Calculated properties

ilmenite-type magnesium metagermanate
functional: hybrid DFT (HSE06)
calculated direct gap E<sub>g</sub>,dir: 5.919 eV
measured: MgGeO3 (Pbca): optical gap 5.68 eV (polycrystal, 295 K, diffuse reflectance)

orthorhombic aluminium thiophosphate in I222, No. 23, ε<sub>biax</sub> = +1.6% in the (001) plane
functional: MACE-MPA-0+D3(BJ) (machine-learned potential)
remark: doubtful: it relaxed to a cell whose proportions differ from the given one's by over 8%
V/N: 24.5 Å³/atom
measured: unstrained AlPS4 (P222): volume 23.99 Å³/atom (diffraction)

triclinic SiGeO<sub>4</sub> in P1, No. 1, at 4 GPa
functional: PBE0@PBE
calculated direct gap E<sub>g</sub>,dir: 7.032 eV

hexagonal ReMoS<sub>2</sub>Se<sub>2</sub> in P-6m2, No. 187, ε<sub>biax</sub> = -0.8% in the (0001) plane
functional: PBE+D3(BJ)
unit-cell parameter a: 3.128 Å
unit-cell parameter c: 12.62 Å
ρ<sub>calc</sub>: 7.832 g/cm3
average nearest-neighbor distance ⟨d<sub>NN</sub>⟩: 2.467 Å
minimum distance from Se to its nearest neighbors: 2.537 Å
largest Se–ligand distance in the first coordination shell: 2.537 Å

tetragonal ZrCuTeO<sub>6</sub> in P4<sub>2</sub>nm, No. 102
functional: hybrid DFT (HSE06)
magnetization M: 0.11 μB/atom

rhombohedral MoSeTe in R3m, No. 160
functional: PBE+D3(BJ)
lowest zone-center optical phonon frequency (negative if imaginary): 139.0 1/cm
mean clamped-ion dielectric constant: 16.83
directionally averaged long-wavelength refractive index: 4.103

hexagonal AgLi<sub>2</sub>F<sub>3</sub> in P6<sub>3</sub>/mcm, No. 193
functional: WC
lowest zone-center optical phonon frequency (negative if imaginary): 59.47 1/cm

trigonal SnSSe in P-3m1, No. 164
functional: DFT (LDA)
incompressibility: 40 GPa

PtPdFe2 in P4mm
functional: DFT-PBE
calculated VBM–CBM gap: 0.00 eV

Al2SeS in P3m1
functional: PBE+D3(BJ)
incompressibility: 32 GPa

orthorhombic Pb<sub>2</sub>SbVO<sub>6</sub> in Amm2, No. 38
functional: DFT (r2SCAN)
calculated VBM–CBM gap: 1.16 eV

rhombohedral SnMg<sub>2</sub>GeO<sub>6</sub> in R3, No. 146, fixed Mg<sub>2</sub>TiGeO<sub>6</sub> cell
functional: DFT (LDA)
calculated VBM–CBM gap: 3.78 eV

monoclinic Ni<sub>2</sub>CoPtSi<sub>4</sub> in Pm, No. 6, uniaxial [010] strain of -1.6%
functional: DFT-PBEsol
unit-cell parameter a: 5.242 Å
lattice parameter b: 3.304 Å
unit-cell parameter c: 5.754 Å
ρ<sub>calc</sub>: 8.059 g/cm3
average nearest-neighbor distance ⟨d<sub>NN</sub>⟩: 2.287 Å
minimum distance from Si to its nearest neighbors: 2.228 Å

orthorhombic Mg<sub>3</sub>CdS<sub>2</sub>Se<sub>2</sub> in Cmm2, No. 35, ε<sub>biax</sub> = +0.75% in the (001) plane
functional: DFT-PBE
strain energy E<sub>s</sub>: 0.387 meV per atom
average in-plane normal stress (+ tensile, − compressive): 0.311 GPa

Zr3AlN in Cmcm
functional: DFT-PBEsol
mean density of states in a window of roughly ±0.2 eV centred on E<sub>F</sub>: 0.607 states/eV per atom

hexagonal Sn<sub>2</sub>W in P6<sub>2</sub>22, No. 180
functional: DFT-PBE
ρ<sub>calc</sub>: 11.73 g/cm3
average nearest-neighbor distance ⟨d<sub>NN</sub>⟩: 2.922 Å
unit-cell parameter a: 5.242 Å
unit-cell parameter c: 7.517 Å
average of the 10 shortest interatomic distances from the Sn site: 2.988 Å

vanadium(IV) selenide, nanosheet, fixed VS<sub>2</sub> cell
functional: DFT-PBE
mean density of states in a window of roughly ±0.2 eV centred on E<sub>F</sub>: 0.738 states/eV per atom

trigonal In<sub>2</sub>AlGa<sub>3</sub>N<sub>6</sub> in P31m, No. 157, uniaxial [1-100] strain of +1.5%
functional: PW91
calculated direct gap E<sub>g</sub>,dir: 1.287 eV

rhombohedral GeSe in R3m
functional: DFT-PBE
V/N: 23.7 Å³/atom
measured: GeSe (Pnma): volume 22.91 Å³/atom (diffraction)

W3MoS8 in Imm2, -3% biaxial strain in the (010) plane, other dimensions held
functional: PBE+D3(BJ)
average nearest-neighbor distance ⟨d<sub>NN</sub>⟩: 2.386 Å
minimum distance from Mo to its nearest neighbors: 2.382 Å
largest Mo–ligand distance in the first coordination shell: 2.385 Å

orthorhombic Al<sub>4</sub>Cu<sub>2</sub>NiAg in Pmmm, No. 47, ε<sub>biax</sub> = +1.5% in the (001) plane
functional: PET-OMat-S (machine-learned potential)
strain energy E<sub>s</sub>: 1.039 meV per atom
average in-plane normal stress (+ tensile, − compressive): 0.773 GPa

trigonal HfSn<sub>2</sub>S<sub>6</sub> in P-3m1, No. 164
functional: GLLB-SC
orientationally averaged effective hole mass (harmonic average): 1.192 m0

trigonal Sc<sub>2</sub>YN<sub>3</sub> in P-3m1, No. 164, ε<sub>biax</sub> = +0.5% in the (0001) plane
functional: DFT-PBEsol
calculated VBM–CBM gap: 0.00 eV

orthorhombic W<sub>2</sub>O<sub>3</sub>Te<sub>3</sub> in Cmmm, No. 65
functional: DFT-PBEsol
ρ<sub>calc</sub>: 7.168 g/cm3
average nearest-neighbor distance ⟨d<sub>NN</sub>⟩: 2.190 Å
unit-cell parameter a: 9.262 Å
lattice parameter b: 10.60 Å
unit-cell parameter c: 3.769 Å
average of the 2 shortest interatomic distances from the Te site: 2.709 Å

monoclinic Au<sub>2</sub>Ni<sub>5</sub> in C2/m, No. 12, -3% (001) biaxial strain, out-of-plane dimension fixed
functional: DFT-PBE
mean density of states in a window of roughly ±0.2 eV centred on E<sub>F</sub>: 1.601 states/eV per atom
electron spin polarization in an energy window around E<sub>F</sub>: -76.25 %
highest spin moment of any atom: 0.520 Bohr magnetons
strain energy E<sub>s</sub>: 30.75 meV per atom
average in-plane normal stress (+ tensile, − compressive): -13.64 GPa

tetragonal Al<sub>2</sub>NiCo in P4/mmm, No. 123, at 3 GPa
functional: DFT-PBEsol
V/N: 11.3 Å³/atom

trigonal Sn<sub>2</sub>S<sub>3</sub>Te in P3m1, No. 156, ε<sub>biax</sub> = +2.4% in the (0001) plane
functional: rev-vdW-DF2
mean density of states in a window of roughly ±0.4 eV centred on E<sub>F</sub>: 0.244 states/eV per atom

tetragonal NbAlPb<sub>2</sub>O<sub>6</sub> in P4/mmm, No. 123
functional: DFT (LDA)
remark: without LO-TO splitting
highest optical phonon frequency at Γ: 739 1/cm

antiperovskite SnCo<sub>3</sub>C, ε<sub>biax</sub> = +1.2% in the (001) plane
functional: WC
mean density of states in a window of roughly ±0.2 eV centred on E<sub>F</sub>: 0.801 states/eV per atom
electron spin polarization in an energy window around E<sub>F</sub>: -16.37 %
highest spin moment of any atom: 0.574 Bohr magnetons
strain energy E<sub>s</sub>: 3.822 meV per atom
average in-plane normal stress (+ tensile, − compressive): 4.611 GPa

tetragonal GaScN<sub>2</sub> in P4/mmm, No. 123, uniaxial [100] strain of -2.4%
functional: DFT (r2SCAN)
unit-cell parameter c: 4.445 Å
ρ<sub>calc</sub>: 5.670 g/cm3
average nearest-neighbor distance ⟨d<sub>NN</sub>⟩: 2.168 Å
minimum distance from Ga to its nearest neighbors: 2.168 Å
largest Ga–ligand distance in the first coordination shell: 2.223 Å
⟨ε<sub>⊥</sub>⟩: 0.499 %

tetragonal Zr<sub>2</sub>TiHfO<sub>8</sub> in I-42m, No. 121
functional: DFT-PBE
formation energy from the elements: -3.35 eV per atom

θ-CuAl<sub>2</sub> in I4/mcm, No. 140, ε<sub>biax</sub> = +1% in the (001) plane
functional: DFT-PBEsol
remark: doubtful: the k-mesh, or the interpolation on it, may be too coarse
mean density of states in a window of roughly ±0.2 eV centred on E<sub>F</sub>: 0.331 states/eV per atom